First-principles data

PBE run on ordered Sn0.125Ge0.875 (Amm2, no. 38), [100] axis strained uniaxially by +2% finished: calculated energy band gap = 0.0 eV [observed: Sn0.125Ge0.875 (alloy, Fd-3m): band gap = 0.46 eV (film, 295 K, photoluminescence peak)]
HSE06@PBE run on GeSiN2O (P21, no. 4), under biaxial strain of +1.5% in the (100) plane finished: calculated energy band gap = 4.9 eV
PBEsol run on γ-cuprous bromide finished: calculated energy band gap = 0.3 eV [observed: band gap = 2.94 eV (298 K)]
HSE06@PBE run on W2SeTe3, sheet, +1.5% uniaxial strain in its plane, at right angles to a shortest lattice vector finished: calculated energy band gap = 1.6 eV
PBE run on zinc metasilicate (Imm2, no. 44), -3% uniaxial deformation along [010], cell otherwise fixed finished: calculated energy band gap = 2.6 eV
RPBE run on Ga3PSb2 (I-4m2), on the lattice of In3PSb2 finished: calculated energy band gap = 0.0 eV
HSE06@PBE run on orthorhombic tridymite (SiO2) (C2221), -1.5% uniaxial strain along [010] finished: calculated energy band gap = 7.4 eV [observed: unstrained SiO2 (phase not stated): band gap = 9.0 eV (300 K)]
HSE06@PBE run on anatase-type zirconium dioxide, +1% uniaxial deformation along [001], cell otherwise fixed finished: calculated energy band gap = 5.9 eV [observed: unstrained ZrO2 (phase not stated): band gap = 5.7 eV (approximate)]
HSE06@PBE run on β-Si3N4 (P63/m), +1.5% biaxial strain in the (0001) plane finished: calculated energy band gap = 5.8 eV [observed: unstrained Si3N4 (amorphous): band gap = 5.0 eV (298 K)]
HSE06 run on BaSrTiHfO6 (I-4, no. 82) finished: calculated energy band gap = 4.1 eV
PBE0@PBE run on potassium hexabromoselenate (Fm-3m, no. 225), under biaxial strain of +0.5% in the (001) plane finished: calculated energy band gap = 3.1 eV
PBE0+D3(BJ)-ATM run on Mg2CdZn2Te5 (Imm2, no. 44), under biaxial strain of +0.75% in the (010) plane finished: calculated energy band gap = 2.9 eV
LDA run on CsCl-type MgRh (Pm-3m, no. 221) finished: calculated energy band gap = 0.0 eV
GW (G₀W₀@PBEsol) run on Ge5Si3 (P3m1) finished: calculated energy band gap = 0.8 eV
PBE run on ordered Sc0.5Al0.5N (P4/mmm, no. 123) finished: calculated energy band gap = 0.7 eV
PBEsol run on CoNiTe2 (P-3m1, no. 164), +2% uniaxial deformation along [0001], cell otherwise fixed finished: calculated energy band gap = 0.0 eV
HSE06@PBE run on carbon dioxide (C2, no. 5) finished: calculated energy band gap = 10.0 eV
HSE06@PBE run on zirconium germanate (Cmmm, no. 65) finished: calculated energy band gap = 3.2 eV
PBE run on Pb2ZnSSe2 (Cm, no. 8) finished: calculated energy band gap = 1.1 eV
GW (G₀W₀@PBE) run on Cs2HfCl3I3 (R3m) finished: calculated energy band gap = 5.0 eV
r2SCAN+rVV10 run on ordered MnS0.5Te0.5 (Pm, no. 6), [100] axis strained uniaxially by +1.5% finished: calculated energy band gap = 0.5 eV
GLLB-SC run on AlNO4 (P3121), +3% shear strain between [0001] and [1-100] finished: calculated energy band gap = 9.2 eV
PBEsol run on Ga4Al2P5Sb (Cm, no. 8), ε_biax = +1.6% in the (010) plane, all other strains zero finished: calculated energy band gap = 0.4 eV
r2SCAN run on La2RuAlO6 (C2/m) finished: calculated energy band gap = 0.0 eV